Computed values

Compound & Space group & System & Functional & Remark & Result & experiment \\
\hline
NaNiO2 & P63/mmc & - & PBEsol & doubtful & unit-cell parameter c 12.24 angstrom & - \\
perovskite TaSrNO2 & I4/mcm, #140 & (100) in-plane biaxial strain of +3% & PBEsol & - & unit-cell parameter c 8.447 angstrom; crystallographic density D_x 7.820 g/cm3; average distance from each atom to its closest neighbor 2.163 angstrom; smallest first-neighbour distance of oxygen 2.019 angstrom; longest O bond length in the first coordination shell 2.037 angstrom; strain perpendicular to the (100) plane -1.893 % & unstrained TaSrNO2 (tetragonal perovskite, I4/mcm): a = 5.702, c = 8.054 Å \\
GaCo3Fe2 & P4/mmm, #123 & (100) in-plane biaxial strain of +1.5% & PBEsol & - & unit-cell parameter c 8.503 angstrom; crystallographic density D_x 8.785 g/cm3; average distance from each atom to its closest neighbor 2.433 angstrom; smallest first-neighbour distance of gallium 2.488 angstrom; longest Ga bond length in the first coordination shell 2.488 angstrom; strain perpendicular to the (100) plane -1.746 % & - \\
AlGa3In2Sb6 & P3m1, #156 & (0001) in-plane biaxial strain of +0.5% & r2SCAN & doubtful & unit-cell parameter c 21.89 angstrom & - \\
InPt5As & P4/mmm, #123 & (100) in-plane biaxial strain of +2% & PBE & - & unit-cell parameter c 7.298 angstrom; crystallographic density D_x 16.20 g/cm3; average distance from each atom to its closest neighbor 2.641 angstrom; smallest first-neighbour distance of arsenic 2.528 angstrom; longest As bond length in the first coordination shell 2.589 angstrom; strain perpendicular to the (100) plane -2.575 % & unstrained InPt5As (P4/mmm): a = 3.998, c = 7.06 Å (powder XRD) \\
Ge13Si & R3m & +3% biaxial strain in the (10-10) plane & r2SCAN & - & unit-cell parameter c 70.58 angstrom; crystallographic density D_x 4.870 g/cm3; average distance from each atom to its closest neighbor 2.461 angstrom; smallest first-neighbour distance of silicon 2.441 angstrom; longest Si bond length in the first coordination shell 2.477 angstrom; strain perpendicular to the (10-10) plane -1.243 % & - \\
Cd2Mg3O5 & I4/mmm, #139 & (100) in-plane biaxial strain of +1.2% & PBEsol & - & unit-cell parameter c 22.50 angstrom; crystallographic density D_x 5.531 g/cm3; average distance from each atom to its closest neighbor 2.171 angstrom; smallest first-neighbour distance of magnesium 2.061 angstrom; longest Mg bond length in the first coordination shell 2.300 angstrom; strain perpendicular to the (100) plane -0.868 % & - \\
Al3CuPd3Pt & P4mm, #99 & (100) in-plane biaxial strain of -3.6% & r2SCAN & - & unit-cell parameter c 11.77 angstrom; crystallographic density D_x 9.841 g/cm3; average distance from each atom to its closest neighbor 2.602 angstrom; smallest first-neighbour distance of platinum 2.570 angstrom; longest Pt bond length in the first coordination shell 3.239 angstrom; strain perpendicular to the (100) plane 7.039 % & - \\
Cr4BiLiO8 & I-4m2, #119 & +2.4% strain applied along the [100] axis & PBEsol & - & unit-cell parameter c 8.233 angstrom; crystallographic density D_x 5.897 g/cm3; average distance from each atom to its closest neighbor 2.002 angstrom; smallest first-neighbour distance of bismuth 2.162 angstrom; longest Bi bond length in the first coordination shell 2.177 angstrom; average lateral strain -1.043 % & - \\
hcp hafnium & - & (10-10) in-plane biaxial strain of -0.75% & PBEsol & - & unit-cell parameter c 4.952 angstrom; crystallographic density D_x 13.90 g/cm3; average distance from each atom to its closest neighbor 3.071 angstrom; smallest first-neighbour distance of hafnium 3.071 angstrom; longest Hf bond length in the first coordination shell 3.164 angstrom; strain perpendicular to the (10-10) plane 0.543 % & unstrained Hf (hcp (A3 type), P63/mmc): density = 13.3 g/cm³ (293 K, X-ray density); unstrained Hf (hcp, P63/mmc): a = 3.2, c = 5.08 Å (298 K) \\
GaBPSb & P3m1, #156 & (10-10) in-plane biaxial strain of +1.6% & LDA & - & unit-cell parameter c 6.324 angstrom; crystallographic density D_x 5.070 g/cm3; average distance from each atom to its closest neighbor 2.147 angstrom; smallest first-neighbour distance of antimony 2.288 angstrom; longest Sb bond length in the first coordination shell 2.306 angstrom; strain perpendicular to the (10-10) plane -0.610 % & - \\
AlGaInP3 & P3m1, #156 & (10-10) in-plane biaxial strain of +2% & PBEsol & - & unit-cell parameter c 19.80 angstrom; crystallographic density D_x 3.747 g/cm3; average distance from each atom to its closest neighbor 2.408 angstrom; smallest first-neighbour distance of indium 2.496 angstrom; longest In bond length in the first coordination shell 2.580 angstrom; strain perpendicular to the (10-10) plane -1.334 % & - \\
AlCdZn & P4mm, #99 & - & PBEsol & doubtful & unit-cell parameter c 6.415 angstrom & - \\
trigonal selenium & P3121, #152 & (0001) in-plane biaxial strain of +1% & r²SCAN+D3(BJ) & - & unit-cell parameter c 5.000 angstrom; crystallographic density D_x 4.762 g/cm3; average distance from each atom to its closest neighbor 2.380 angstrom; smallest first-neighbour distance of selenium 2.380 angstrom; longest Se bond length in the first coordination shell 2.380 angstrom; strain perpendicular to the (0001) plane -0.455 % & unstrained Se (metallic, P3121): density = 4.79 g/cm³ (298 K); unstrained Se (trigonal A8, P3121): a = 4.364, c = 4.959 Å (298 K) \\
barium triselenide (BaSe3) & P-421m, #113 & -3% strain applied along the [100] axis & PBEsol & - & unit-cell parameter c 4.159 angstrom; crystallographic density D_x 5.815 g/cm3; average distance from each atom to its closest neighbor 2.618 angstrom; smallest first-neighbour distance of barium 3.277 angstrom; longest Ba bond length in the first coordination shell 4.159 angstrom; average lateral strain 1.105 % & unstrained BaSe3 (BaS3 type, P-421m): density = 5.52 g/cm³ (X-ray powder diffraction); unstrained BaSe3 (P-421m): a = 7.28, c = 4.25 Å (diffraction) \\
NbHfN2 & P-6m2, #187 & +1% strain applied along the [11-20] axis & PBEsol & - & unit-cell parameter c 5.492 angstrom; crystallographic density D_x 11.35 g/cm3; average distance from each atom to its closest neighbor 2.207 angstrom; smallest first-neighbour distance of niobium 2.195 angstrom; longest Nb bond length in the first coordination shell 2.207 angstrom; average lateral strain -0.242 % & - \\
Cd3SeTe2 & I-4m2 & -3.6% uniaxial strain along [100] & PBEsol & - & unit-cell parameter c 19.45 angstrom; crystallographic density D_x 5.852 g/cm3; average distance from each atom to its closest neighbor 2.722 angstrom; smallest first-neighbour distance of cadmium 2.653 angstrom; longest Cd bond length in the first coordination shell 2.792 angstrom; average lateral strain 1.245 % & - \\
MgCo6Ge6 & P6/mmm & -1% biaxial strain in the (10-10) plane & PBE & - & unit-cell parameter c 7.637 angstrom; crystallographic density D_x 7.988 g/cm3; average distance from each atom to its closest neighbor 2.427 angstrom; smallest first-neighbour distance of cobalt 2.399 angstrom; longest Co bond length in the first coordination shell 2.625 angstrom; strain perpendicular to the (10-10) plane 0.637 % & unstrained MgCo6Ge6 (P6/mmm): a = 5.071, c = 7.745 Å (diffraction) \\
Nb4Zr2C3N3 & P3m1, #156 & (10-10) in-plane biaxial strain of +1.2% & PBE & - & unit-cell parameter c 16.57 angstrom; crystallographic density D_x 7.546 g/cm3; average distance from each atom to its closest neighbor 2.226 angstrom; smallest first-neighbour distance of zirconium 2.242 angstrom; longest Zr bond length in the first coordination shell 2.376 angstrom; strain perpendicular to the (10-10) plane -0.693 % & - \\
Ti3Nb2N5 & I4/mmm, #139 & +2% strain applied along the [100] axis & r2SCAN & - & unit-cell parameter c 21.51 angstrom; crystallographic density D_x 6.536 g/cm3; average distance from each atom to its closest neighbor 2.130 angstrom; smallest first-neighbour distance of nitrogen 2.079 angstrom; longest N bond length in the first coordination shell 2.177 angstrom; average lateral strain -0.529 % & - \\
Ir2Co3Si10 & R-3m, #166 & (010) in-plane biaxial strain of -0.8% & PBEsol & - & unit-cell parameter c 47.69 angstrom; crystallographic density D_x 6.931 g/cm3; average distance from each atom to its closest neighbor 2.291 angstrom; smallest first-neighbour distance of iridium 2.410 angstrom; longest Ir bond length in the first coordination shell 2.505 angstrom; strain perpendicular to the (010) plane 0.863 % & - \\
1T-nickel ditelluride & - & (10-10) in-plane biaxial strain of -1.5% & PBE+D3(BJ) & - & unit-cell parameter c 5.044 angstrom; crystallographic density D_x 8.131 g/cm3; average distance from each atom to its closest neighbor 2.564 angstrom; smallest first-neighbour distance of tellurium 2.564 angstrom; longest Te bond length in the first coordination shell 2.576 angstrom; strain perpendicular to the (10-10) plane 1.210 % & unstrained NiTe2 (hexagonal, P-3m1): density = 7.575 g/cm³ (300 K); unstrained NiTe2 (melonite, cadmium iodide type, P-3m1): a = 3.869, c = 5.308 Å \\
Co4Al3Fe & P4/mmm & +3% biaxial strain in the (100) plane & PBE & - & unit-cell parameter c 2.971 angstrom; crystallographic density D_x 6.427 g/cm3; average distance from each atom to its closest neighbor 2.491 angstrom; smallest first-neighbour distance of cobalt 2.479 angstrom; longest Co bond length in the first coordination shell 2.976 angstrom; strain perpendicular to the (100) plane -2.796 % & - \\
ZrNb3O8 & I-42m, #121 & (110) in-plane biaxial strain of +0.75% & PBEsol & - & unit-cell parameter c 10.19 angstrom & - \\